DFT results

Q: What does BEEF-vdW give for Al6Ag2NiPt (Amm2, orthorhombic) (remark: doubtful: it includes the strain energy of another functional's geometry)?
A: The formation energy per atom is -0.24 eV/atom.

Task: estimate the DFT-PBEsol result for Sn6AgAu2 (C2/m, monoclinic).
Answer: formation energy per atom -0.10 eV/atom

Q: What does DFT-r2SCAN give for Ni3Fe4Pt (C2, monoclinic)?
A: The formation energy per atom is -0.10 eV/atom.

Task: estimate the DFT-PBEsol result for SnCd2Pb2Se5 (P-1, triclinic) (50% unlike-species pairs, P-1 ordering).
Answer: crystallographic density Dx 7.497 g/cm3, mean nearest-neighbour distance 2.864 angstrom, length of lattice vector a 7.220 angstrom, b 8.303 angstrom and lattice constant c 9.334 angstrom

Q: What does PBEsol+D3(BJ) give for Li2HgSiSe4 (Aem2) (remark: doubtful: it includes the strain energy of another functional's geometry)?
A: The ΔE vs. I-42m order is 13.18 meV/atom.

Q: What does MACE-MPA-0+D3(BJ) (machine-learned potential) give for C8H5NiS5 (P2_1, monoclinic) (external pressure of 6 GPa) (remark: doubtful: it relaxed to a cell whose proportions differ from the given one's by over 8%)?
A: The V/N is 11.2 Å^3/atom.
As measured, C8H5NiS5 (P21) at ambient pressure has a volume of 14.36 Å³/atom (293 K, diffraction).

Q: What does DFT-PBEsol give for Ag4TeSe5 (I4/m, tetragonal)?
A: The density of states within about 0.2 eV of the Fermi energy is 0.474 states/eV per atom.

Q: What does SCAN give for L12 Pt3Ag (Pm-3m)?
A: The mean carrier speed at the Fermi energy is 4.199 10⁵ m/s.

Task: estimate the DFT-HSE06 result for UNa2O4 (Cmmm, orthorhombic).
Answer: V/N 16.4 Å^3/atom
When UNa2O4 (Pccn) is measured, the volume is 14.49 Å³/atom (diffraction).

Q: What does DFT-r2SCAN give for ZnCu2GeTe3Se (Cm, monoclinic) (50% unlike-species pairs, P1 ordering)?
A: The length of lattice vector a is 8.397 angstrom, the b is 8.357 angstrom, the lattice constant c is 7.226 angstrom, the crystallographic density Dx is 5.849 g/cm3 and the mean nearest-neighbour distance is 2.480 angstrom.

Q: What does DFT-PBEsol give for FeYB (P4/nmm, tetragonal) (under biaxial strain of +3% in the (001) plane, other dimensions fixed) (remark: doubtful)?
A: The total magnetic moment per atom is 0.00 μB per atom.

Task: estimate the DFT-r2SCAN result for MoV2Ti (Immm, orthorhombic).
Answer: crystallographic density Dx 6.946 g/cm3, mean nearest-neighbour distance 2.586 angstrom, length of lattice vector a 3.086 angstrom, b 4.402 angstrom, lattice constant c 8.649 angstrom and mean Mo-site bond distance (CN = 8) 2.620 angstrom

Q: What does r2SCAN+rVV10 give for SnHgS (Cmcm, orthorhombic)?
A: The longest center-to-vertex distance in the Hg coordination polyhedron is 2.929 angstrom.

Task: estimate the DFT-PBEsol result for Ge5S7 (C2/m).
Answer: V/N 19.1 Å^3/atom

Q: What does DFT-r2SCAN give for Sb4Te3 (R-3m, rhombohedral) ([11-20]–[0001] shear strain: +5.4%)?
A: The elastic strain energy is 6.216 meV/atom and the shear component of the stress tensor is 1.081 GPa.

Q: What does DFT-PBEsol give for MgScBi (P4/nmm)?
A: The density of states within about 0.2 eV of the Fermi energy is 0.872 states/eV per atom, the G_VRH is 22.46 GPa, the E_VRH is 58.15 GPa, the elastic stiffness constant C11 is 76.71 GPa, the elastic stiffness constant C12 is 12.51 GPa and the elastic stiffness constant C13 is 40.58 GPa.

Q: What does sX-LDA give for β-HgS (F-43m) (-3.6% uniaxial strain along [111], other dimensions held)?
A: The calculated Eg^dir is 0.224 eV, the elastic strain energy is 10.99 meV/atom and the uniaxial stress σ (positive in tension) is -3.677 GPa.
Experimentally, HgS (F-43m) has an optical gap of 0.54 eV (film, absorption edge from transmission and reflection).

Q: What does DFT-r2SCAN give for IrW3 (Pm-3n, cubic)?
A: The ν_VRH is 0.309, the polycrystalline longitudinal elastic wave velocity vl is 5.190 km s⁻¹, the shear sound speed (polycrystalline) is 2.728 km s⁻¹ and the Debye temperature from elastic constants is 363.5 K.

Task: estimate the PET-OMat-S (machine-learned potential) result for SrHOF (P63mc) (+4.5% shear strain between [1-100] and [11-20]).
Answer: elastic strain energy 1.768 meV/atom and shear component of the stress tensor 0.870 GPa

Q: What does DFT-r2SCAN give for Sn2Au3Ag3 (R3m, rhombohedral)?
A: The formation energy per atom is -0.02 eV/atom.

Q: What does SCAN give for Si3Ge4 (C2/m, monoclinic) (external pressure of 2 GPa)?
A: The calculated band gap is 0.73 eV.

Task: estimate the MACE-MPA-0 (machine-learned potential) result for TaCoNi (Cmcm).
Answer: V/N 13.1 Å^3/atom

Task: estimate the WC result for PdSrO3 (P6_3/mmc, hexagonal) (cell parameters taken from SrNiO3).
Answer: calculated band gap 0.97 eV

Task: estimate the r2SCAN+rVV10 result for SnC2N2Se2 (P-1, triclinic) (external pressure of 3 GPa) (remark: doubtful).
Answer: reciprocal of the direction-averaged inverse hole effective mass 0.747 mₑ

Task: estimate the DFT-PBEsol result for RhNb2Ta3 (P4/mmm, tetragonal) (under biaxial strain of -0.75% in the (001) plane).
Answer: V/N 16.8 Å^3/atom

Task: estimate the DFT-r2SCAN result for LuBaP2O8 (P-3m1, trigonal) (external pressure of 4 GPa).
Answer: length of lattice vector a 5.288 angstrom, lattice constant c 7.364 angstrom, crystallographic density Dx 4.677 g/cm3, mean nearest-neighbour distance 1.684 angstrom, shortest O–neighbor distance in the first coordination shell 1.527 angstrom and longest center-to-vertex distance in the O coordination polyhedron 1.527 angstrom

Q: What does DFT-PBEsol give for RhAs (P6_3/mmc, hexagonal) (cell parameters taken from CoAs)?
A: The mean nearest-neighbour distance is 2.376 angstrom and the mean Rh-site bond distance (CN = 8) is 2.401 angstrom.

Q: What does PET-OMAD-S (machine-learned potential) give for GaIn3PAs3 (Cm, monoclinic)?
A: The V/N is 26.1 Å^3/atom.

Task: estimate the PET-MAD-S 1.6 (machine-learned potential) result for HgCu2SiSeTe3 (Cc, monoclinic).
Answer: shear sound speed (polycrystalline) 1.562 km s⁻¹ and Debye temperature from elastic constants 174.5 K

Task: estimate the PET-MAD-S 1.6 (machine-learned potential) result for ScNa2PSe2S2 (P2/m, monoclinic).
Answer: G_VRH 34.62 GPa, E_VRH 84.38 GPa, ν_VRH 0.219, polycrystalline longitudinal elastic wave velocity vl 5.330 km s⁻¹, shear sound speed (polycrystalline) 3.198 km s⁻¹ and Debye temperature from elastic constants 381.2 K

Q: What does DFT-r2SCAN give for RhCs2Cl2Br4 (I4/mmm, tetragonal)?
A: The crystallographic density Dx is 4.296 g/cm3, the mean nearest-neighbour distance is 2.697 angstrom, the length of lattice vector a is 7.213 angstrom, the lattice constant c is 11.28 angstrom and the mean Rh-site bond distance (CN = 6) is 2.440 angstrom.

Task: estimate the DFT (LDA) result for MoSe2 (P-6m2, hexagonal) (external pressure of 2 GPa).
Answer: V/N 19.2 Å^3/atom